Calculated properties

At the optB88-vdW level, zircon-type LuVO₄ [I4₁/amd, #141] (remark: without LO-TO splitting) shows a highest zone-center phonon frequency of 890 cm⁻¹. Experimentally, LuVO4 (I41/amd) has a highest zone-centre phonon of 901 cm⁻¹ (Raman).